According to r²SCAN, La4YAg5 (P4/mmm) has a volume of 26.9 Å³/atom. At the r²SCAN+U level, CsFe2F6 (C2/m) shows a volume of 16.1 Å³/atom. Experimentally, CsFe2F6 (Pnma) has a volume of 15.69 Å³/atom (298 K, diffraction). According to r²SCAN+U, Cs2RbUCl6 (Pmmn) has a volume of 41.1 Å³/atom. At the r²SCAN level, Sr8In3 (P-1) shows a volume of 40.9 Å³/atom.